Simulation summary

We ran SevenNet-l3i5 (machine-learned potential) on Ga5P4As in Imm2 and found that its formation energy from the elements is -0.4 eV/atom.

We ran GGA-PBE on stannite copper manganese tin selenide (+3.6% shear strain between [001] and [100]) and found that its electronic density of states near the Fermi level (within about 0.2 eV) is 0.194 states/eV per atom, its spin polarisation of the electronic states near the Fermi level is 7.99 % and its largest local magnetic moment (spin contribution) is 4.571 Bohr magnetons.

We ran GGA-PBE on Zr5Mn5Si6 in P31m and found that its computed band-gap energy is 0.0 eV.

We ran GGA-PBEsol on HfZr2TiO8 in Pm (-3% biaxial strain in the (001) plane) (remark: doubtful) and found that its reciprocal of the direction-averaged inverse hole effective mass is 3.382 m0.

We ran r²SCAN on yttrium orthoaluminate (YAlO3) in Imma and found that its computed band-gap energy is 5.0 eV.

We ran DFT-LDA on Zr3C2 in P6_3/mmc (at 8 GPa) and found that its electronic density of states near the Fermi level (within about 0.2 eV) is 0.216 states/eV per atom.

We ran rev-vdW-DF2 on boron arsenide (BAs) in P6_3/mmc and found that its average volume per atom is 18 A^3/atom. As measured, BAs (F-43m) has a volume of 13.63 Å³/atom (diffraction).

When MgZn3O4 in Pm is calculated with GGA-PBEsol, the ΔE relative to the Cm ordered structure (42% unlike pairs) is -0.023 meV/atom.

When LaCu2 in P6/mmm is calculated with r²SCAN+D3(BJ), the electronic density of states near the Fermi level (within about 0.2 eV) is 0.581 states/eV per atom and the mean Fermi velocity ⟨vF⟩ is 5.690 10⁵ m/s.

We ran GGA-PBE on Co5Ge2Si3 in P4/mmm (+1% biaxial strain in the (001) plane) and found that its relative change in the (001) interplanar spacing is -1.242 %.

We ran rVV10 on Mo3CrS4Se4 in P3m1 and found that its frequency of the lowest Γ-point optical mode (negative values denote imaginary frequencies) is 18.04 cm^-1.

When SrSi2-type barium disilicide is calculated with revTPSS, the computed band-gap energy is 0.0 eV. When BaSi2 (Pnma) is measured, the band gap is 1.3 eV.